PBE0 run on orthorhombic GeS2 (germanium disulfide) (Ibam, #72), aluminum on the germanium site, doped at 1 in 12, biaxially strained by -2.4% in the (001) plane finished: theoretical max. energy gap near E_F = 2.365 eV, net μ_spin per cell = 1 μ_B, largest local magnetic moment (spin contribution) = 0.148 μ_B; vs measured: undoped GeS2 (phase not stated): band gap 3.4 eV
LDA run on InGaN2 (P3m1), (11-20) surface, 5.0 Å film finished: CBM depth below vacuum = 5.06 eV
RPBE run on tetragonal TiSiO4 (titanium orthosilicate) (I41md, #109), (110) face, film 4.4 angstroms in thickness finished: theoretical band gap = 3.34 eV
PBEsol run on rhombohedral AsGaPTl (R3m, #160), neutral antisite arsenic on the gallium sublattice, 28-site supercell finished: theoretical E_LUMO − E_HOMO = 0.000 eV
PBE+D3(BJ) run on trigonal ordered TaSe0.5S1.5 (P3m1, #156) finished: E_f = -1.06 eV atom⁻¹
PBE+D3(BJ) run on WMoO4 (Cm) (remark: doubtful) finished: electron effective mass = 0.65 m₀
rev-vdW-DF2 run on Hf2CN (P4/mmm) finished: average DOS within approximately ±0.4 eV of the Fermi level = 0.216 states/eV per atom
optB88-vdW run on ZrSn3Se8 (P-3m1), S substituting for Se (next to 3 Sn), 1 in 24 finished: ΔE_sub = -0.23 eV
LDA run on tetragonal ZrSiS (zirconium silicon sulfide) (P4/nmm, #129), (100) face, film 7.0 angstroms in thickness finished: theoretical band gap = 0.00 eV; vs measured: bulk ZrSiS (tetragonal layered, P4/nmm): band gap 0 eV (metallic, no gap)
LDA run on CeTe (cerium monotelluride), (110)-cut slab, ca. 8 Å thick, outermost cerium exchanged for lanthanum finished: ⟨d_NN⟩ = 3.225 angstrom, vertical height h between the lowest and highest atoms = 5.507 angstrom, distance from a substituted site to the nearest host atom in the film = 3.194 angstrom
PBEsol run on cubic MnS2 (manganese disulfide) (Fd-3m, #227), (001) face, film 7.0 angstroms in thickness finished: average DOS within approximately ±0.2 eV of the Fermi level = 0.491 states/eV per atom, near-E_F spin polarization = 4.01 %, largest local magnetic moment (spin contribution) = 2.510 μ_B
LDA run on ZrSnSe4 (P2/m), sheet, 2 layers finished: work function = 6.03 eV